Calculated properties

According to DFT-PBEsol, tetragonal RuNiSmGe$_{2}$ [I$\bar{4}$m2] (pressurized to 4.5 GPa) has a unit-cell parameter a of 3.976 Å, a length of lattice vector c of 10.39 Å, a ρ of 9.208 g cm⁻³, a ⟨d$_{NN}$⟩ of 2.520 Å, a d$_{min}$(Sm–first shell) of 3.096 Å and a largest Sm–ligand distance in the first coordination shell of 3.271 Å. According to DFT-HSE06, tetragonal NaClF [I4/mmm] (-1.6% biaxial strain parallel to (110)) has a unit-cell parameter a of 3.366 Å, a length of lattice vector c of 18.53 Å, a ρ of 2.451 g cm⁻³, a largest Na–ligand distance in the first coordination shell of 2.416 Å and a (110) out-of-plane strain of 1.326 %. At the r2SCAN+D3(BJ) level, TaS2 [R-3m] (+1% uniaxial strain along [0001]) shows a unit-cell parameter a of 3.362 Å, a length of lattice vector c of 36.24 Å, a ρ of 6.885 g cm⁻³, a ⟨d$_{NN}$⟩ of 2.465 Å, a d$_{min}$(S–first shell) of 2.465 Å and a largest S–ligand distance in the first coordination shell of 2.466 Å. As measured, unstrained TaS2 (delta, R-3m) has a = 3.34, c = 35.94 Å. As measured, unstrained TaS2 (trigonal) has a density of 7.1 g/cm³ (powder, pyknometric). At the DFT-HSE06 level, tetragonal BaNa$_{2}$SiSe$_{4}$ [I$\bar{4}$2m] shows a unit-cell parameter a of 7.445 Å, a length of lattice vector c of 8.152 Å, a ρ of 3.875 g cm⁻³ and a ⟨d$_{NN}$⟩ of 2.555 Å. According to DFT-HSE06, tetragonal Fr$_{2}$AsOF$_{5}$ [I4mm] (-1.6% [110] uniaxial strain) has a unit-cell parameter a of 6.419 Å, a length of lattice vector c of 9.845 Å, a ρ of 5.175 g cm⁻³, a ⟨d$_{NN}$⟩ of 2.097 Å, a d$_{min}$(O–first shell) of 1.655 Å and a largest O–ligand distance in the first coordination shell of 1.655 Å. At the DFT-PBEsol level, AuAg2Te2 [C2/m] shows a unit-cell parameter a of 11.67 Å, a b-axis lattice constant of 4.981 Å, a length of lattice vector c of 9.190 Å, a ρ of 9.540 g cm⁻³, a ⟨d$_{NN}$⟩ of 2.746 Å and a β (conventional cell) of 119.5 degrees. At the DFT-r2SCAN level, monoclinic TaCa$_{3}$O$_{6}$ [C2/m] shows a unit-cell parameter a of 9.914 Å, a b-axis lattice constant of 5.824 Å, a length of lattice vector c of 5.709 Å, a ρ of 4.814 g cm⁻³, a ⟨d$_{NN}$⟩ of 2.083 Å and a β (conventional cell) of 123.8 degrees. At the r2SCAN+D3(BJ) level, monoclinic TiZrTe$_{4}$ [P2/m] (-2% [001] uniaxial strain) shows a unit-cell parameter a of 6.626 Å, a b-axis lattice constant of 3.904 Å, a length of lattice vector c of 6.603 Å, a ρ of 6.314 g cm⁻³, a ⟨d$_{NN}$⟩ of 2.799 Å and a d$_{min}$(Ti–first shell) of 2.787 Å. As measured, TiZrTe4 (P2/m) has c = 6.55 Å (X-ray diffraction, on the paper's own axes). According to DFT-r2SCAN, Hf2Ge [I4/mcm] (+0.8% biaxial strain in the (110) plane) has a unit-cell parameter a of 6.607 Å, a length of lattice vector c of 5.337 Å, a ρ of 12.25 g cm⁻³, a ⟨d$_{NN}$⟩ of 2.777 Å, a d$_{min}$(Hf–first shell) of 2.822 Å and a largest Hf–ligand distance in the first coordination shell of 3.554 Å. When unstrained Hf2Ge (I4/mcm) is measured, a = 6.596, c = 5.291 Å (polycrystal, X-ray powder diffraction). According to DFT-r2SCAN, Ni2AgSn [Amm2] has a unit-cell parameter a of 4.369 Å, a b-axis lattice constant of 5.432 Å, a length of lattice vector c of 9.830 Å, a ρ of 9.791 g cm⁻³ and a ⟨d$_{NN}$⟩ of 2.635 Å. At the DFT-r2SCAN level, Ca3YNP2 [Immm] (+0.75% uniaxial strain along [001]) shows a unit-cell parameter a of 4.560 Å, a b-axis lattice constant of 4.589 Å, a length of lattice vector c of 14.98 Å, a ρ of 3.021 g cm⁻³, a ⟨d$_{NN}$⟩ of 2.545 Å and a d$_{min}$(N–first shell) of 2.280 Å. According to r2SCAN+D3(BJ), trigonal TiSTe [P3m1] (+1.2% biaxial strain parallel to (0001)) has a unit-cell parameter a of 3.625 Å, a length of lattice vector c of 18.78 Å, a ρ of 4.837 g cm⁻³, a ⟨d$_{NN}$⟩ of 2.538 Å, a d$_{min}$(Te–first shell) of 2.793 Å and a largest Te–ligand distance in the first coordination shell of 2.795 Å. At the DFT-HSE06 level, monoclinic GaAl$_{3}$O$_{4}$ [C2] (+2% biaxial strain parallel to (001)) shows a unit-cell parameter a of 5.095 Å, a b-axis lattice constant of 8.456 Å, a length of lattice vector c of 4.990 Å, a ρ of 3.345 g cm⁻³, a ⟨d$_{NN}$⟩ of 1.899 Å and a d$_{min}$(Al–first shell) of 1.857 Å. According to DFT-HSE06, Pb3CdSSe3 [Cm] has a unit-cell parameter a of 14.04 Å, a b-axis lattice constant of 4.256 Å, a length of lattice vector c of 7.379 Å, a ρ of 7.690 g cm⁻³, a ⟨d$_{NN}$⟩ of 2.885 Å and a β (conventional cell) of 100.6 degrees. At the DFT-r2SCAN level, tetragonal CuSr$_{2}$O$_{2}$ClI [I4mm] shows a unit-cell parameter a of 3.993 Å, a length of lattice vector c of 18.27 Å, a ρ of 4.939 g cm⁻³ and a ⟨d$_{NN}$⟩ of 2.486 Å. At the DFT-r2SCAN level, triclinic Ta$_{4}$WCrZr$_{2}$C$_{8}$ [P$\bar{1}$] (+1.5% biaxial strain parallel to (001)) shows a unit-cell parameter a of 5.577 Å, a b-axis lattice constant of 6.431 Å, a length of lattice vector c of 6.320 Å, a ρ of 11.16 g cm⁻³, a ⟨d$_{NN}$⟩ of 2.201 Å and a d$_{min}$(Ta–first shell) of 2.158 Å. According to DFT-r2SCAN, TaNiPt [C2/m] (at 3 GPa) has a unit-cell parameter a of 4.678 Å, a b-axis lattice constant of 8.212 Å, a length of lattice vector c of 9.108 Å, a ρ of 16.50 g cm⁻³, a ⟨d$_{NN}$⟩ of 2.575 Å and a d$_{min}$(Ta–first shell) of 2.498 Å. At the DFT-r2SCAN level, MgPb3Sn2Se6 [P3m1] (-2% uniaxial strain along [11-20]) shows a unit-cell parameter a of 4.238 Å, a length of lattice vector c of 21.14 Å, a ρ of 6.944 g cm⁻³, a ⟨d$_{NN}$⟩ of 2.963 Å, a d$_{min}$(Se–first shell) of 2.802 Å and a largest Se–ligand distance in the first coordination shell of 3.095 Å. According to r2SCAN+D3(BJ), monoclinic C$_{4}$HN$_{5}$ [P2$_{1}$/c] (pressurized to 6 GPa) has a unit-cell parameter a of 5.774 Å, a b-axis lattice constant of 9.425 Å, a length of lattice vector c of 7.278 Å, a ρ of 1.997 g cm⁻³, a ⟨d$_{NN}$⟩ of 1.193 Å and a d$_{min}$(C–first shell) of 1.151 Å. When C4HN5 (P21/c) is measured, a = 6.016, b = 11.217, c = 7.562 Å (single crystal, 200 K, single-crystal X-ray diffraction, on the paper's own axes). At the DFT-HSE06 level, monoclinic Sn$_{3}$Pb$_{4}$S$_{6}$Se [Cm] (-1% [010] uniaxial strain) (remark: doubtful: the cells may differ in a second way, such as a distortion that only some of them made, so their differences needn't come from the stated change) shows a unit-cell parameter a of 14.23 Å, a length of lattice vector c of 12.60 Å, a d$_{min}$(Pb–first shell) of 2.817 Å, a largest Pb–ligand distance in the first coordination shell of 3.210 Å and a mean ε$_{trans}$ of 0.467 %. At the HSE06+D3 level, monoclinic C$_{2}$H$_{6}$Zn [P2$_{1}$/c] (pressurized to 8 GPa) shows a unit-cell parameter a of 3.438 Å, a b-axis lattice constant of 6.260 Å, a length of lattice vector c of 6.543 Å, a ρ of 2.549 g cm⁻³, a ⟨d$_{NN}$⟩ of 1.179 Å and a d$_{min}$(Zn–first shell) of 1.922 Å. As measured, C2H6Zn (P21/c) has a = 7.457 Å (single crystal, 150 K, single-crystal X-ray diffraction, on the paper's own axes). At the DFT-r2SCAN level, trigonal Nb$_{2}$C (diniobium carbide) [P$\bar{3}$m1] shows a unit-cell parameter a of 3.133 Å, a length of lattice vector c of 4.982 Å, a ρ of 7.754 g cm⁻³, a ⟨d$_{NN}$⟩ of 2.197 Å, a d$_{min}$(Nb–first shell) of 2.197 Å and a largest Nb–ligand distance in the first coordination shell of 2.197 Å. Measurements on Nb2C (P-3m1) find a = 3.122, c = 4.964 Å (Mo2C type) and a density of 7.86 g/cm³ (Mo2C type, pycnometer). According to r2SCAN+D3(BJ), rhombohedral TaHf$_{2}$Se$_{6}$ [R$\bar{3}$] has a unit-cell parameter a of 6.318 Å, a length of lattice vector c of 18.64 Å, a ρ of 7.822 g cm⁻³, a ⟨d$_{NN}$⟩ of 2.616 Å, a d$_{min}$(Se–first shell) of 2.606 Å and a largest Se–ligand distance in the first coordination shell of 2.654 Å. At the DFT-r2SCAN level, trigonal Ga$_{2}$Co$_{3}$Mn [P$\bar{3}$m1] shows a unit-cell parameter a of 4.027 Å, a length of lattice vector c of 9.896 Å, a ρ of 8.870 g cm⁻³, a ⟨d$_{NN}$⟩ of 2.433 Å, a d$_{min}$(Mn–first shell) of 2.452 Å and a largest Mn–ligand distance in the first coordination shell of 2.526 Å.